| formula | symmetry | case | functional | remark | result | experiment |
|---|---|---|---|---|---|---|
| KTlH$_2$F$_4$ | I422 | - | PET-MAD-S 1.6 (machine-learned potential) | without LO-TO splitting | top optical phonon 1471 cm-1 | - |
| Ti$_2$TaWC$_4$ | P2/m | - | WC | - | density of states within about 0.2 eV of the Fermi level 0.342 states/eV per atom | - |
| GaAlP$_2$ | R$\bar{3}$m | +1% (0001) biaxial strain | DFT (r2SCAN) | - | volume 21.1 Å³/atom | - |
| wurtzite MnTe | - | - | PET-OMat-S (machine-learned potential) | not the ground state | lowest optical phonon at the zone centre (negative if imaginary) 38.68 cm⁻¹ | - |
| beta-Si$_3$N$_4$ | P6$_3$/m | under uniaxial strain of -1% in the [0001] direction | DFT (r2SCAN) | without LO-TO splitting | top optical phonon 1078 cm-1 | unstrained Si3N4 (beta, P63/m): highest zone-centre phonon = 1045 cm⁻¹ (ceramic, 300 K, micro-Raman) |
| MgCdSTe | R3m | +1% (0001) biaxial strain | hybrid DFT (HSE06) | - | calculated smallest direct gap 1.651 eV | - |
| Li$_4$H$_2$O$_2$BrCl | Pm | - | DFT (r2SCAN) | without LO-TO splitting | top optical phonon 3740 cm-1 | - |
| CdHg$_3$Te$_3$Se | Cm | - | PET-OMat-S (machine-learned potential) | - | shear modulus (Hill average) 14.09 GPa; Young's modulus (Hill average) 37.39 GPa; highest zone-centre vibration of the computed cell 157.2 cm⁻¹; energy of mixing from CdHg3Se4 and CdHg3Te4 in the I-42m structure 3.337 meV/atom; Poisson's ratio (Hill average) 0.327; longitudinal speed of sound in a polycrystal 2.809 km/s | - |